Computed values

Calculations on Ga<sub>2</sub>Al<sub>3</sub>B<sub>3</sub>P<sub>8</sub> [No. 187] with rev-vdW-DF2 yield an energy of formation of 0.17 eV per atom.
Measurements on YGe2 (phase not stated) find a band gap of 0 eV (a metal, no gap). Calculations on YGe<sub>2</sub> [No. 191] with r²SCAN yield a theoretical band gap of 0.00 eV.
Calculations on K<sub>2</sub>Sn<sub>2</sub>O<sub>5</sub> [No. 12] with B3LYP yield an onset of strong absorption (10 per μm) of 4.463 eV, a reflectance at 589 nm of 7.426 %, a refractive index at 589 nm of 1.749, an extinction coefficient at 589 nm of 0.000, a refractive index at 193 nm of 1.847 and an extinction coefficient at 193 nm of 0.452.
Calculations on Sr<sub>2</sub>PtAuIn<sub>12</sub> [No. 139] with r²SCAN yield an energy of formation of -0.42 eV per atom.
Calculations on MnTiSb<sub>2</sub> [No. 164] with HSE12 (remark: without LO-TO splitting) yield a top optical phonon of 266 cm⁻¹.
With EAM (force field), we obtain for Au<sub>4</sub>Ag [No. 87] a bulk modulus of 157 GPa.
With SG4, we obtain for Cs2KRhF6 [Fm-3m] an energy of formation of -2.32 eV per atom.
Calculations on ordered Ba<sub>0.75</sub>Ca<sub>0.25</sub>TaIr [No. 107] with OFR2 yield a density of states within about 0.4 eV of the Fermi level of 0.830 states/eV per atom.
Measurements on BaCuSeF (P4/nmm) find a band gap of 3.0 eV (optical measurement). Calculations on BaCuSeF [No. 129] with PBE0 yield a theoretical band gap of 3.24 eV.
Experiment gives MnTe2 (Pa-3) a volume of 27.89 Å³/atom (diffraction). Calculations on manganese ditelluride (MnTe<sub>2</sub>) [No. 166] with r2SCAN+rVV10 yield a volume of 26.7 Å³ per atom.
With r2SCAN+D3(BJ), we obtain for ordered HfSe<sub>1.25</sub>S<sub>0.75</sub> [No. 6] (Pm order with 33% unlike pairs) a volume of 24.4 Å³ per atom.
Calculations on Ba2MnSeO6 [P4/mmm] with HSE06 (remark: not the ground state) yield a density of states within about 0.2 eV of the Fermi level of 0.083 states/eV per atom, a spin polarisation near the Fermi level of 24.86 % and a largest spin moment on one atom of 3.556 μB.
Calculations on CdNiC<sub>2</sub>O<sub>6</sub> [No. 148] with PBEsol+DMFT yield a theoretical band gap of 4.78 eV.
With r²SCAN, we obtain for MgGaBSe<sub>2</sub>STe [No. 1] an energy of formation of -0.66 eV per atom.
Calculations on CsSrSb [P63/mmc] with LDA yield an elastic constant C33 of 46.77 GPa, an elastic constant C44 of 24.03 GPa, a Poisson's ratio (Hill average) of 0.211, a longitudinal speed of sound in a polycrystal of 3.301 km/s, a transverse speed of sound in a polycrystal of 1.998 km/s and an elastic Debye temperature of 199.3 K.
Calculations on a freestanding sheet of MoSeTe with Stillinger-Weber (force field) yield a mean in-plane Young's modulus of the sheet of 88.76 N/m.